Calculated properties

* CuGaBr4 (I-4): DFT-PBEsol elastic stiffness constant C33 21.25 GPa, elastic stiffness constant C44 10.79 GPa, isotropic Poisson ratio (VRH) 0.197, polycrystalline longitudinal sound velocity 2.006 km s⁻¹, aggregate shear-wave velocity VS 1.232 km s⁻¹, Debye temperature ΘD from the average sound velocity 131.6 K
* Sr2CaPBi (P4/mmm, no. 123): DFT-PBEsol heat of formation -0.9 eV per atom
* B4BiAsSb2 (Amm2), +0.8% biaxial strain in the (001) plane: DFT (LDA) strong-absorption onset (α = 10 μm⁻¹) 2.470 eV, reflectance (589 nm) 37.54 %, refractive index at 589 nm 4.162, 589 nm extinction coefficient 0.102, refractive index at 193 nm 1.385, 193 nm extinction coefficient 3.169
* LiOsCl6 (R-3, no. 148): SevenNet-0 (machine-learned potential) compression modulus 18 GPa
* Be4ZnSe5 (I-4m2, no. 119): DFT-HSE06 calculated band-gap energy 3.4 eV
* Nb2Mo5 (C2/m, no. 12): DFT-PBEsol heat of formation -0.1 eV per atom
* Cs2SI2Br4 (I4/mmm, no. 139): DFT-HSE06 crystallographic density Dx 4.149 g cm⁻³, average distance from each atom to its closest neighbor 2.858 Å, a-axis length 8.053 Å, c 10.75 Å, avg. 1NN shell distance (I site) 2.710 Å
* Cd2Al2SiGeO8F2 (C2), -0.8% uniaxial strain along [010]: PET-OMAD-S (machine-learned potential) V/N 11 A^3/atom
* B2 RuAl (Pm-3m, no. 221), ε_biax = -1.6% in the (110) plane: DFT-r2SCAN electronic DOS in a window of about ±0.2 eV centered on the Fermi energy 0.722 states/eV per atom, avg. Fermi velocity vF 5.992 10⁵ m/s, ΔE vs. the undeformed cell 9.537 meV per atom, mean in-plane stress σ∥ (positive = tensile) -7.477 GPa
* MnCo2Tl3 (P4/mmm, no. 123): DFT-r2SCAN (remark: doubtful) V/N 18 A^3/atom
* Hg4STe3 (P-43m, no. 215), ε_biax = +0.75% in the (001) plane: DFT-r2SCAN V/N 33 A^3/atom
* La4AgAuGa4 (Cm, no. 8): DFT-PBEsol heat of formation -0.6 eV per atom
* ZrCo4Cu (F-43m, no. 216), parallel spin configuration: DFT-r2SCAN net magnetization 0.9 μB per atom
* Fe3MnNi8 (C2/m): DFT-PBEsol V/N 11 A^3/atom
* TiAgCuAl (F-43m), on the lattice of ScAgCuAl: DFT (LDA) electronic DOS in a window of about ±0.2 eV centered on the Fermi energy 0.513 states/eV per atom, avg. Fermi velocity vF 4.228 10⁵ m/s
* Gd2Si2O7 (C2/m, no. 12): DFT-r2SCAN V/N 13 A^3/atom [measured: Gd2Si2O7 (P-1): volume = 12.29 Å³/atom (diffraction)]